crystal; symmetry; case; functional; remark; result; expt.
HgAlSbTe; R3m; (01-18)-oriented surface; r2SCAN+rVV10; -; E_surf 0.51 J m-2; -
MgZrO3; R3c; -; r2SCANh; without LO-TO splitting; highest-frequency Γ mode without LO–TO splitting 751 cm^-1; -
Ca2Mg2As2O; C2/m; -; r2SCAN; -; net magnetization 0.00 μB/atom; -
NiTeO4; P21/c; -; Boltzmann equation in r2SCAN+U; without scattering by spins; "lattice thermal conductivity anisotropy κ_max/κ_min at room temperature (r2SCAN+U, BTE) 1.63; r2SCAN+U BTE phonon thermal conductivity κph in the direction of poorest heat conduction at room temperature 15.82 W/m·K; average lattice thermal conductivity at room temperature (r2SCAN+U) 19.51 W/m·K"; -
SnS2; Fd-3m; -; r2SCAN; -; "BTE-calculated LTC along the a axis at room temperature using r2SCAN 6.50 W/m·K; b-axis lattice thermal conductivity at room temperature from the Boltzmann transport equation with r2SCAN 6.50 W/m·K; lattice thermal conductivity along the c axis at room temperature (BTE, r2SCAN) 6.50 W/m·K; cutoff MFP giving half of the total lattice thermal conductivity at room temperature by the BTE with the r2SCAN meta-GGA 107.3 nm; isotopically pure average lattice thermal conductivity at room temperature (r2SCAN, BTE) 6.64 W/m·K; r2SCAN BTE 4ph share of heat-carrying phonon scattering at room temperature 3.7 %"; SnS2 (P-3m1): thermal conductivity = 3.45 W/(m K) (nanostructure, 16 nm, in the basal plane, 295 K, microfabricated thermoelectric measurement platform)
Sc3InS6; I41/amd; temperature: 300; r2SCAN; -; lattice thermal conductivity along the c axis at room temperature (BTE, r2SCAN) 5.87 W/m·K; -
Nb7Mo5; Cmmm; -; r2SCAN, for the best-conducting or the mean polarisation; -; lowest plasmon energy ħω_p (highest-conductivity or averaged polarization) 11.01 eV; -
Ca2Cd2TeSe3; C2; -; HSEsol; -; "ε∞ 4.80; minimum optical phonon frequency at q = 0 47 cm^-1; wavenumber of the highest vibrational mode at the Brillouin zone center with TO–LO splitting 250 cm^-1"; -